Computed values

## Co2AlO4 in Imma
r2SCAN+U results
net magnetization: 0.00 μB/atom

## Co(BF4)2 in C2/c
r2SCAN+U+rVV10 results
net magnetization: 0.27 μB/atom

## CsAgNpS3 in Cmcm
r2SCAN+rVV10 results
net magnetization: 0.50 μB/atom

## NaCu(SO4)F in C2/c
r²SCAN results
net magnetization: 0.00 μB/atom

## CaNi2Fe(PO4)3 in Imma
r2SCAN+U results
net magnetization: 0.00 μB/atom

## NH4Co(HCO2)Cl2 in C2/c
r2SCAN+U+rVV10 results
net magnetization: 0.00 μB/atom

## SrGd2Al2O7 in I4/mmm
r²SCAN results
net magnetization: 0.00 μB/atom

## SrFeRuO6 in P312
r2SCAN+U results
net magnetization: 0.00 μB/atom

## Magnéli phase V9O17
r2SCAN+U results
net magnetization: 0.42 μB/atom

## Sr2CoSbO6 in C2/m
r2SCAN+U results
net magnetization: 0.00 μB/atom

## FeCl2 in C2/m
r2SCAN+U+rVV10 results
net magnetization: 0.00 μB/atom
experiment: FeCl2 (R-3m): saturation moment per atom 1.467 μB (single crystal, in a saturating field, 4.2 K, saturation magnetisation above the metamagnetic transition)

## MnO(SeO4) in C2/c
r2SCAN+U results
net magnetization: 0.00 μB/atom